## Cr-Rh-Ni compound CrRh2Ni9 in P4/mmm, #123
HSE06 hybrid DFT results
volume: 11.9 Å³ per atom

## C18H16O4S2 in P21/c, #14, at 2 GPa
HSE06+D3 results
lattice constant a: 11.65 Å
lattice constant b: 8.314 Å
lattice constant c: 7.508 Å
density: 1.669 g/cm³
mean distance to the nearest neighbour: 1.215 Å
shortest distance from O to its first shell of neighbours: 1.348 Å
measured: C18H16O4S2 (P21/c): a = 12.164, b = 8.759, c = 7.875 Å (single crystal, 293 K, single-crystal diffraction, on the paper's own axes)

## Sn3SSe3Te2 in P3m1, #156, P3m1 order with 0% unlike pairs
rev-vdW-DF2 results
volume: 27.3 Å³ per atom

## C11H20N2O3 in P1, #1, at 4 GPa
PET-OMAD-S+D3(BJ) (machine-learned potential) results
volume: 6.7 Å³ per atom
measured: C11H20N2O3 (P1) at ambient pressure: volume 8.64 Å³/atom (298 K, diffraction)

## calcium tungsten sulfide CaWS4 in I41/a, #88
PET-MAD-S 1.6 (machine-learned potential) results
bulk modulus: 44 GPa

## Cd2CoC10N4O8H14Cl4 in P-1, #2
DSH results
net moment: 0.07 μB per atom

## NbMoWPt2Si6 in P1, #1, P1 order with 100% unlike pairs
HSEsol results
calculated band gap: 0.00 eV

## Zr3Sn in I-4
BEEF-vdW results
volume: 23.6 Å³ per atom
measured: Zr3Sn (Pm-3n): volume 22.31 Å³/atom (diffraction)

## cadmium mercury zinc telluride Cd3Hg2ZnTe6 in Cm, #8
DFT (PBEsol) results
remark: doubtful: the gap is so narrow that the bands may be inverted
hole mass (harmonic mean over directions): 0.062 m_e

## MnC18N5H16O4 in P-1, #2
HSE06 hybrid DFT results
mean electron mass: 2.42 electron masses

## Mo2WIr3AlGe2 in Pm, #6
optPBE-vdW results
calculated band gap: 0.00 eV

## ordered Ga0.6Al0.4P0.8Sb0.2 in Imm2, #44, +1.5% biaxial strain in the (001) plane
r2SCAN meta-GGA results
energy relative to the unstrained cell: 3.829 meV/atom
mean in-plane stress, positive in tension: 1.898 GPa